Calculated properties

When stannite copper cadmium germanium sulfide is calculated with DD-RSH-CAM with spin-orbit coupling, the theoretical band gap is 2.10 eV. In experiments on Cu2CdGeS4 (orthorhombic wurtzite-like, Pmn21), the band gap is 2.05 eV (quoted from earlier experiment).
When the (201) surface of ScHf5N5 (space group C2/m) is calculated with r2SCAN meta-GGA, the workfunction is 2.71 eV.
We ran r²SCAN+rVV10 on AgCd₂AlS₄ (space group I4̄2m) and found that its magnetization M is 0.00 μ_B/atom.
When SrBi₆V₄O₂₀ (space group P1̄) is calculated with Meep, on r²SCAN with the gap of HSE06, the extinction ratio of the wire-grid polariser at a wavelength of 248 nm is 17.5 dB and the TM transmittance of the wire-grid polarizer at 248 nm is 55 %.
We ran r²SCAN+rVV10 on CdGaPS (space group R3m) and found that its formation energy is -0.61 eV/atom.
When Ir2HfSi (space group Cmcm) is calculated with r2SCAN meta-GGA, the ρ(300 K) is 56.2 uOhm cm.
When CuAl (space group Pm-3m) is calculated with r²SCAN, from the Fermi surface, the average plasma frequency is 7.30 eV.
We ran r²SCAN, from the Fermi surface on ScCoGa₃ (space group Pm3̄m) and found that its average plasma frequency is 2.54 eV.
We ran r2SCAN meta-GGA on L12 LiAl₃ and found that its mean atomic volume is 16.0 Å³ per atom.
We ran r2SCAN meta-GGA on SrIn2As2 (space group P63/mmc) and found that its magnetization M is 0.00 μ_B/atom.
We ran r2SCAN meta-GGA on Ti₃NiZn₂ (space group P4mm) and found that its modulus of elasticity in shear is 64 GPa and its modulus of elasticity is 167 GPa.
When CdSiN₂ (space group Pna2₁) (temperature: 300, mass of: Cd, mass: 24.3) is calculated with Boltzmann equation in the hybrid HSE06, with Cd's mass set to 24.3, the average κ_L at 300 K (HSE06 BTE, one element's mass modified) is 42.17 W/(m·K), the maximum directional κ_lat at T = 300 K from the phonon BTE with HSE06 force constants and an artificial mass for one element is 44.50 W/(m·K), the smallest principal value of the HSE06 BTE lattice thermal conductivity tensor at 300 K with the mass of one element artificially altered is 37.58 W/(m·K), the lattice thermal conductivity anisotropy ratio κ_max/κ_min at 300 K (BTE, HSE06, one element's mass changed) is 1.18, the average κ_L without isotope scattering at 300 K (HSE06 BTE, one element's mass modified) is 42.72 W/(m·K) and the mean relative phonon linewidth at 300 K (BTE, HSE06, one element's mass changed) is 0.58 %.
We ran Boltzmann equation in PBEsol on GaCrTeO₆ (space group P4₂nm) (temperature: 300) (remark: without scattering by spins) and found that its PBEsol-BTE ⟨κ_lat⟩ at 300 K is 21.19 W/(m·K), its smallest principal value of the PBEsol BTE lattice thermal conductivity tensor at 300 K is 20.02 W/(m·K) and its ratio of κ_ph in the most conductive direction to that in the least conductive (300 K, Boltzmann equation, PBEsol) is 1.18.
We ran HSE06 hybrid DFT on ordered Ga₀.₅Al₀.₅N (space group P3m1) and found that its theoretical minimum direct band gap is 4.21 eV and its theoretical electronic band gap E_g with SOC included is 4.20 eV.
When ordered Mg₀.₅Zn₀.₅O (space group Pmc2₁) is calculated with r2SCAN meta-GGA, the formation energy is -2.25 eV/atom.
We ran ensemble Monte Carlo (on r²SCAN's valleys corrected by HSE06, with an input set by hand) on AgZnGaTe₃ (space group C222₁) (bands: hse06, direction: fastest, kelvin: 300, field: 20, length: 50, height: 0.75) (remark: with an input chosen by hand) and found that its electron peak velocity v_peak is 1.42 10⁷ cm/s, its electric field to reach 90% of the maximum electron drift velocity is 7.2 kV/cm, its field E_peak of maximum electron drift velocity is 9.7 kV/cm, its (v_peak − v_d(2E_peak))/v_peak for electrons is 36 %, its electron v_d (20 kV/cm) is 0.89 10⁷ cm/s and its ensemble-averaged electron energy at a field strength of 20 kV/cm is 0.530 eV.
When strontium hafnate (SrHfO₃) (space group Pnma) (temperature: 600) is calculated with Boltzmann equation in the hybrid HSE06, the orientationally averaged κ_ph at T = 600 K from the BTE with HSE06 force constants is 2.46 W/(m·K), the smallest eigenvalue of κ_lat (HSE06, phonon BTE, T = 600 K) is 2.45 W/(m·K), the lattice thermal conductivity anisotropy ratio κ_max/κ_min at 600 K (BTE, HSE06) is 1.01, the average phonon broadening relative to mode frequency at 600 K from the BTE with the HSE06 hybrid functional is 6.30 % and the relative coherence contribution to the lattice thermal conductivity at 600 K (BTE, HSE06) is 28.00 %.
When the fluorite zirconia (111) surface is calculated with r²SCAN+rVV10, the ionization potential is 7.21 eV.
When Ba₃TaO₆ (space group C2/m) is calculated with r2SCAN meta-GGA, the D_calc is 6.54 g/cm^3, the energy relative to competing phases is 104 meV/atom, the cohesive energy per atom is 6.03 eV/atom and the DOS at E_F is 0.47 per eV per atom.
When RbAs (space group P2₁2₁2₁) is calculated with r²SCAN's bands fitted to HSE06's (with spin-orbit coupling), the E_g of the adopted band structure in HSE06 with spin-orbit interaction is 1.29 eV.
We ran r²SCAN+U on Cd₆MnO₈ (space group Fm3̄m) and found that its maximum on-site magnetic moment is 2.75 Bohr magnetons, its J_s is 0.00 T and its energy change from FM to the most stable non-FM ordering is -3 meV per magnetic atom.
When Ti₃SnO₈ (space group Cmmm) (gap: G0W0) is calculated with G₀W₀@r²SCAN, the theoretical G0W0 direct quasiparticle gap is 3.46 eV.
When CaBe₂As₂ (space group P3̄m1) (temperature: 300, mass of: Ca, mass: 87.6) is calculated with Boltzmann equation in r²SCAN, with Ca's mass set to 87.6, the κ_l,avg (300 K, BTE, r2SCAN, mass of one element modified) is 18.99 W/(m·K), the lattice thermal conductivity along the most conductive direction at 300 K (BTE, r2SCAN, atomic mass of one element changed) is 21.64 W/(m·K), the minimum over directions of the lattice thermal conductivity κ_l at 300 K from r2SCAN Boltzmann transport with mass substitution on one element is 13.69 W/(m·K), the κ_L,max/κ_L,min at 300 K (r²SCAN, BTE, mass of one element modified) is 1.58, the mean phonon thermal conductivity of the isotopically pure crystal at 300 K from the Boltzmann transport equation in r2SCAN, with the mass of one element altered is 20.01 W/(m·K) and the mean fractional linewidth ⟨Γ/ω⟩ at T = 300 K from the phonon BTE (r2SCAN, one element assigned a different mass) is 0.66 %.
When Ba2PtZn (space group Amm2) (start: r²SCAN) is calculated with G₀W₀@r²SCAN, the τ_e at 2 eV (G₀W₀) is 2.5 fs, the electron IMFP at 2 eV (G0W0) is 1.03 nm, the inelastic lifetime τ of 2 eV holes in the G0W0 approximation is 4.9 fs, the inelastic scattering length of holes at 2 eV in the G0W0 approximation is 1.1 nm and the electron IMFP at 5 eV (G0W0) is 0.4 nm.
When LaNd3Ga4O12 (space group Pm) is calculated with Boltzmann equation in r²SCAN, the relative coherence contribution to the lattice thermal conductivity at 300 K (BTE, r2SCAN) is 10.92 %, the κ_ph anisotropy ratio (max/min, 300 K, r2SCAN-BTE) is 1.29, the smallest principal value of the lattice thermal conductivity tensor at 300 K calculated with the r²SCAN functional is 4.89 W/(m·K), the average relative linewidth ⟨Γ/ω⟩ at 300 K from the r2SCAN phonon Boltzmann equation is 2.77 % and the directionally averaged lattice thermal conductivity κ_L at 300 K from the r2SCAN phonon BTE is 5.63 W/(m·K).
When Sn₄As₃ (space group R3̄m) is calculated with DFT (PBEsol), the magnetization M is 0.00 μ_B/atom.
When PrCdPO (space group R3̄m) is calculated with BSE on r²SCAN, the O K-edge XLD is 1.78 Mb and the energy of the first O K-edge peak below the conduction band minimum (BSE) is 0.4 eV.
We ran r²SCAN+rVV10 on Rb₄HfS₄ (space group I4̄2m) and found that its magnetization M is 0.00 μ_B/atom.
We ran r2SCAN meta-GGA on Pd4ZnAl3 (space group R-3m) and found that its incompressibility is 167 GPa.
When Zr₅NbC₆ (space group C2/m) is calculated with r2SCAN meta-GGA, the D_calc is 6.76 g/cm^3, the energy relative to competing phases is -7 meV/atom, the cohesive energy per atom is 7.67 eV/atom and the DOS at E_F is 0.18 per eV per atom.
When Mg₂ZnO₃ (space group Immm) is calculated with HSE06 hybrid DFT, the theoretical minimum direct band gap is 5.44 eV.
When Ca3CdO4 (space group Cmmm) is calculated with r²SCANh, the theoretical band gap is 4.14 eV.